First-principles data

According to r²SCAN+D4, monoclinic VTe₂ has a heat of formation of -0.46 eV atom⁻¹. Experimentally, BaSiO3 (P212121) has a formation enthalpy of -1623.6 kJ/mol (298 K). At the r²SCAN0 level, orthorhombic BaSiO₃ shows a heat of formation of -3.29 eV atom⁻¹. According to r2SCAN, Pd₂CuSn (P4/mmm, no. 123) has a heat of formation of -0.35 eV atom⁻¹. At the r2SCAN level, AgGa2Si2As5 (C2) shows a heat of formation of -0.20 eV atom⁻¹. At the r2SCAN level, CaTc₂Ge₂ (I4/mmm, no. 139) shows a heat of formation of -0.34 eV atom⁻¹. At the r2SCAN level, Tl₂HgS₂ (Pnnm, no. 58) shows a heat of formation of -0.34 eV atom⁻¹. In the lab, WO3 (P21/c) shows a formation enthalpy of -842.9 kJ/mol, or -2.184 eV/atom. According to r²SCAN+U, WO₃ (I4̄2d, no. 122) has a heat of formation of -2.17 eV atom⁻¹. According to r2SCAN, YBeVO₄ (Pnma, no. 62) has a heat of formation of -3.18 eV atom⁻¹. At the r²SCAN+rVV10 level, ordered In₀.₈₇₅Al₀.₁₂₅P (F4̄3m, no. 216) shows a heat of formation of -0.39 eV atom⁻¹. According to r2SCAN, La₄In₂O₉ (P2₁/c, no. 14) has a heat of formation of -3.01 eV atom⁻¹. According to HSE06, BeTeO₄ (I4̄, no. 82) has a heat of formation of -1.38 eV atom⁻¹. According to r2SCAN, Lu3Au3Sb4 (I-43d) has a heat of formation of -0.79 eV atom⁻¹.